RbY(TeO₃)₂ (No. 62) was studied in DFT-PBE, where its cell length a equals 13.986 Å, its lattice constant b equals 6.088 Å and its unit-cell edge length c equals 9.193 Å. Experimentally, it has a = 13.728, b = 6.041, c = 8.632 Å (298 K, diffraction, on the paper's own axes).
RbAuI₃ (No. 12) was studied in r2SCAN, corrected for spin-orbit coupling, where its formation energy per atom equals -0.77 eV atom⁻¹.
MgAl₂O₄ spinel (No. 227) (on the r2SCAN structure) was studied in RPA, where its bulk elastic modulus equals 203 GPa. Experimentally, MgAl2O4 (Fd-3m) has a bulk modulus of 196.2 GPa.
jeppeite (K₂Ti₆O₁₃) was studied in BLYP, where its calculated lowest direct bandgap equals 2.81 eV. In experiments on K2Ti6O13 (C2/m), the band gap is 3.5 eV (powder).
fluorite-type SrCl₂ (on the r2SCAN+rVV10 structure) was studied in r2SCAN+rVV10 with independent particles and r2SCAN+rVV10's gap, at long wavelengths, where its n equals 1.74 and its optical anisotropy Δn equals 0.000. Experiment gives it a refractive index of 1.6.
Within RPBE, wurtzite CdSe is found to have a high-frequency relative permittivity of 7.44. Experiment gives it an electronic permittivity of 5.98 (wurtzite, averaged).
Within r2SCANh, Li₂ZnGe (No. 216) (on the r2SCAN structure) is found to have a calculated lowest direct bandgap of 1.41 eV.
PbFCl-type BiOBr was studied in PBE+D3, where its calculated electronic band gap equals 2.17 eV. Measurements on it find a band gap of 2.7 eV.
Within HSEsol, Mg₃Al₂Si₃O₁₂ garnet is found to have a calculated lowest direct bandgap of 7.19 eV. In the lab, it shows a band gap of 8.7 eV (pyrope, 300 K, normal-incidence specular reflectance).
Within r2SCAN with independent particles and HSE06's gap, where absorption reaches 1 per μm, CsYTe₃O₈ (No. 148) (on the r2SCAN structure) (remark: by direct transitions alone, 0.06 eV above the indirect gap) is found to have a calculated optical band gap of 4.73 eV.
Within B3LYP, B1 HfN is found to have a cell length a of 4.562 Å. In experiments on HfN (Fm-3m), a = 4.52 Å (fcc).
Cd₄As₂I₃ (No. 205) was studied in MS2, where its cell length a equals 13.038 Å. In experiments on Cd4As2I3 (Pa-3), a = 12.993 Å (single crystal, X-ray diffraction).
Within optB88-vdW, Ca12Al14O33 (I-4) is found to have a cell length a of 12.048 Å and a unit-cell edge length c of 11.945 Å.
TiOCl (No. 59) was studied in BLYP (remark: it relaxed far from the starting structure), where its formation energy per atom equals -2.42 eV atom⁻¹. In experiments on it, the formation enthalpy is -180 kcal/mol (298 K).
Within r2SCAN0, LiFePO4 (Pnma) is found to have a calculated lowest direct bandgap of 5.43 eV.
Within revPBE+D3, alpha-Zr (P63/mmc) is found to have a bulk elastic modulus of 100 GPa. As measured, Zr (P63/mmc) has a bulk modulus of 95.3 GPa (hcp, 298 K, self-consistent average of single-crystal elastic constants).